First-principles data

| formula | symmetry | system | functional | remark | result | experiment |
|---|---|---|---|---|---|---|
| Ag2TeI4 | I4/m | +0.8% biaxial strain parallel to (100) | HSE06 | - | c-axis length 7.931 angstrom; crystallographic density Dx 5.001 g/cm^3; nearest-neighbor distance averaged over all atoms 2.897 angstrom; min. Ag–1NN distance 2.884 angstrom; d_max from Ag to its first coordination shell 2.884 angstrom; strain perpendicular to the (100) plane -0.100 % | - |
| NaSbSe2 | R-3m | -0.75% biaxial strain parallel to (11-20) | HSE06 | - | c-axis length 21.00 angstrom; crystallographic density Dx 4.922 g/cm^3; nearest-neighbor distance averaged over all atoms 2.903 angstrom; min. Na–1NN distance 3.004 angstrom; d_max from Na to its first coordination shell 3.029 angstrom; strain perpendicular to the (11-20) plane 0.416 % | unstrained NaSbSe2 (β, NaCl type, high-temperature modification, Fm-3m): density 4.73 g/cm³ (X-ray density) |
| LaGa6Pd | P4/mmm | - | r2SCAN | doubtful: two programs disagree under PBEsol | c-axis length 7.873 angstrom | a = 4.376, c = 7.923 Å (single crystal, single-crystal X-ray diffraction) |
| CaPbTi2O6 | Pmm2 | - | HSE06 | doubtful: two programs disagree under PBEsol | c-axis length 4.676 angstrom | - |
| D022 TaNi3 | I4/mmm | +2.4% biaxial strain in the (100) plane | r2SCAN | - | c-axis length 7.592 angstrom; crystallographic density Dx 12.12 g/cm^3; nearest-neighbor distance averaged over all atoms 2.540 angstrom; min. Ni–1NN distance 2.540 angstrom; d_max from Ni to its first coordination shell 2.647 angstrom; strain perpendicular to the (100) plane -2.869 % | unstrained TaNi3 (I4/mmm): a = 3.627, c = 7.455 Å (diffraction) |
| BaNiO3 | P63mc | [1-100] axis strained uniaxially by +1.6% | PBEsol | - | c-axis length 4.786 angstrom; crystallographic density Dx 6.199 g/cm^3; nearest-neighbor distance averaged over all atoms 2.052 angstrom; min. O–1NN distance 1.866 angstrom; d_max from O to its first coordination shell 1.871 angstrom; average strain perpendicular to the loading direction -0.334 % | unstrained BaNiO3 (BaNiO3 type, hexagonal, P63mc): c = 4.832 Å |
| LaFe2Ge2 | I4/mmm | [100] axis strained uniaxially by -0.8% | r2SCAN | - | c-axis length 10.13 angstrom; crystallographic density Dx 7.679 g/cm^3; nearest-neighbor distance averaged over all atoms 2.503 angstrom; min. Fe–1NN distance 2.317 angstrom; d_max from Fe to its first coordination shell 2.325 angstrom; average strain perpendicular to the loading direction 0.259 % | unstrained LaFe2Ge2 (CeAl2Ga2 type, I4/mmm): a = 4.11, c = 10.581 Å |
| scheelite-type AgReO4 | - | - | PBEsol | - | c-axis length 11.32 angstrom; crystallographic density Dx 7.366 g/cm^3 | a = 5.372, c = 11.793 Å (297 K, diffraction), density 7.05 g/cm³ (298 K) |
| FrCs4HBr4 | I4/m | -1.5% uniaxial strain along [100] | HSE06 | - | c-axis length 7.268 angstrom; crystallographic density Dx 3.790 g/cm^3; nearest-neighbor distance averaged over all atoms 3.487 angstrom; min. Cs–1NN distance 3.368 angstrom; d_max from Cs to its first coordination shell 3.781 angstrom; average strain perpendicular to the loading direction 0.286 % | - |
| CsCl3 | R-3m | - | HSE06 | doubtful: two programs disagree under PBEsol | c-axis length 21.25 angstrom | - |
| cinnabar (HgS) | P3221 | +2% biaxial strain in the (0001) plane | r2SCAN+D3(BJ) | - | c-axis length 9.435 angstrom; crystallographic density Dx 7.787 g/cm^3; nearest-neighbor distance averaged over all atoms 2.382 angstrom; min. S–1NN distance 2.382 angstrom; d_max from S to its first coordination shell 2.382 angstrom; strain perpendicular to the (0001) plane -1.262 % | unstrained HgS (cinnabar, P3121): a = 4.142, c = 9.49 Å, density 8 g/cm³ (mineral, rounded specific gravity) |
| Ga2AlBP4 | P3m1 | -1.5% biaxial strain parallel to (10-10) | HSE06 | - | c-axis length 12.16 angstrom; crystallographic density Dx 3.508 g/cm^3; nearest-neighbor distance averaged over all atoms 2.199 angstrom; min. B–1NN distance 1.973 angstrom; d_max from B to its first coordination shell 2.246 angstrom; strain perpendicular to the (10-10) plane 0.924 % | - |
| rhombohedral LaAlO3 | R-3c | +2.4% biaxial strain in the (10-10) plane | r2SCAN | - | c-axis length 13.41 angstrom; crystallographic density Dx 6.319 g/cm^3; nearest-neighbor distance averaged over all atoms 2.037 angstrom; min. Al–1NN distance 1.899 angstrom; d_max from Al to its first coordination shell 1.944 angstrom; strain perpendicular to the (10-10) plane -1.458 % | unstrained LaAlO3 (perovskite, R-3c): a = 5.364, c = 13.129 Å (melt-synthesized, hexagonal axes, XRD), density 6.532 g/cm³ (from unit-cell volume) |
| Nb2GaC | R3m | - | r2SCAN | doubtful: two programs disagree under PBEsol | c-axis length 20.57 angstrom | - |
| 3R-MoSe2 | R3m | [1-100] axis strained uniaxially by +1.5% | HSE06+D3 | - | c-axis length 19.54 angstrom; crystallographic density Dx 6.926 g/cm^3; nearest-neighbor distance averaged over all atoms 2.506 angstrom; min. Mo–1NN distance 2.505 angstrom; d_max from Mo to its first coordination shell 2.519 angstrom; average strain perpendicular to the loading direction -0.357 % | unstrained MoSe2 (3-layer polytype, R3m): a = 3.292, c = 19.392 Å (powder); unstrained MoSe2 (P63/mmc): density 6.9 g/cm³ |
| Fe5NiGa2 | I4/mmm | -2% biaxial strain parallel to (100) | r2SCAN | - | c-axis length 7.390 angstrom; crystallographic density Dx 8.517 g/cm^3; nearest-neighbor distance averaged over all atoms 2.470 angstrom; min. Ni–1NN distance 2.470 angstrom; d_max from Ni to its first coordination shell 2.562 angstrom; strain perpendicular to the (100) plane 1.173 % | - |